* Cd₄ZnSeTe₄ [#160]: TASK calculated smallest direct gap 1.647 eV
* WS₃ [#14]: HSE06 calculated smallest direct gap 1.457 eV
* rock-salt InP, +0.5% isotropic strain within the (110) plane: r2SCAN volume 21 Å³/atom [measured: unstrained InP (F-43m): volume = 25.27 Å³/atom (diffraction)]
* BeZnI₃Br [#1]: SevenNet-l3i5+D3(BJ) (machine-learned potential) shear modulus (Hill average) 4.86 GPa, Young's modulus (Hill average) 12.60 GPa, highest zone-centre vibration of the computed cell 461.0 cm⁻¹, energy of mixing from BeZnI4 and BeZnBr4 in the I222 structure 3.513 meV/atom, Poisson's ratio (Hill average) 0.296
* Cu₇Si [#225], uniaxially strained by -0.5% along [110]: PBEsol (remark: without LO-TO splitting) highest zone-center phonon 291 cm-1
* C₃IN [#11], at 1.5 gigapascals: TM calculated smallest direct gap 3.183 eV
* Ag₄SnSb [#123], +1% isotropic strain within the (110) plane: PBEsol density of states within about 0.2 eV of the Fermi level 0.329 states/eV per atom, energy relative to the unstrained cell 1.501 meV/atom, mean in-plane stress, positive in tension 1.300 GPa
* ZrMoSe₃Te [#156]: TPSS calculated band gap 0.0 eV
* Zr₄BN₃ [#221]: r2SCAN volume 13 Å³/atom
* SnTiSSe₃ [#156]: sX-LDA calculated smallest direct gap 0.835 eV
* SrMgAg5 [I-4m2]: PBEsol (remark: without LO-TO splitting) highest zone-center phonon 270 cm-1
* LaAlGe [I41md]: PBEsol density of states within about 0.2 eV of the Fermi level 0.197 states/eV per atom